Computed values

Formula	Symmetry	Case	measured	Functional	Remark	Result
ScAlO3	Pm-3m	-	-	SevenNet-l3i5 (machine-learned potential)	-	lowest optical phonon at the zone centre (negative if imaginary) -288.7 cm⁻¹
F6 Pb1 W1	No. 148	-	-	vdW-DF	-	formation energy -2.53 eV/atom
Hf1 Nb2 Si2 Zr1	No. 107	-	-	DFT-r2SCAN	-	density of states within about 0.2 eV of the Fermi level 0.465 states/eV per atom
C1 Cl1 F3	No. 36	-	-	rVV10	without LO-TO splitting	highest zone-center phonon frequency 1080 cm-1
Hg2 Se3 Te1 Zn2	No. 8	-	-	DFT-r2SCAN	-	mean distance from the Hg site to its 4 nearest neighbours 2.679 Å
Cl4 In2 Zn1	No. 12	-	-	DFT (LDA)	-	volume 22.5 Å³/atom
Cl2 Rb1	No. 139	-	-	DFT-r2SCAN	-	calculated smallest direct gap 2.774 eV
CsZnSbBr6	P312	-	-	DFT-PBEsol	-	bulk modulus 14 GPa
B1 HfC	-	-	-	SCAN	-	density of states within about 0.4 eV of the Fermi level 0.125 states/eV per atom
Al2 Ru3 Si1	No. 123	in the unit cell of Co3Al2Si	-	DFT-PBEsol	-	density of states within about 0.2 eV of the Fermi level 0.473 states/eV per atom
Cu2 Mo1	No. 15	-	-	SOGGA	-	volume 12.7 Å³/atom
Fe1 Hf1 Ni1 Si2	No. 119	-	-	optPBE-vdW	-	volume 13.7 Å³/atom
Nb2 O8 Pd3	No. 2	-	-	DFT-PBEsol	without LO-TO splitting	highest zone-center phonon frequency 766 cm-1
LaAg2Si2	I4/mmm	-	-	DFT-r2SCAN	-	resistivity times mean free path, ρλ (along c) 19.51 10⁻¹⁶ Ω m²
TiZn2Al	P4/mmm	-	-	HISS+SOC	-	density of states within about 0.2 eV of the Fermi level 0.285 states/eV per atom; mean Fermi velocity 6.916 10⁵ m/s
As1 Pd1 Sr1	No. 63	-	-	vdW-DF2	doubtful	density of states within about 0.4 eV of the Fermi level 0.727 states/eV per atom
hexagonal-diamond Ge	No. 194	-	highest zone-centre phonon 299 cm⁻¹ (4-layer polytype, powder, Raman)	vdW-DF3-opt2	without LO-TO splitting	highest zone-center phonon frequency 287 cm-1
Ga2 Hf5 N2 Zr1	No. 38	in the unit cell of ZrV5Ga2N2	-	DFT-HSE06	-	calculated band gap 0.00 eV
Cs5 F2 H3	No. 12	ε_biax = +1.2% in the (001) plane	-	DFT-r2SCAN	-	longest distance from Cs to its first shell of neighbours 3.175 Å; strain normal to the (001) plane -0.836 %
Ba1 La3 Zn2	No. 99	-	-	DFT-HSE06	-	formation energy -0.19 eV/atom
Cu2 Li1 N2	No. 139	-	-	DFT-PBEsol	-	density of states within about 0.2 eV of the Fermi level 0.215 states/eV per atom
Cd2 Hg1 S1 Se2	No. 1	-	-	DFT-HSE06	-	hole mass (harmonic mean over directions) 0.264 m_e; energy of mixing from Cd3SSe2 and Hg3SSe2 in the Cc structure -2.501 meV/atom
LaNi2As2	I4/mmm	-0.75% biaxial strain in the (001) plane	-	DFT-HSE06	-	calculated band gap 0.00 eV
ordered Ge0.375Si0.625	No. 160	-	-	DFT-HSE06	-	volume 21.1 Å³/atom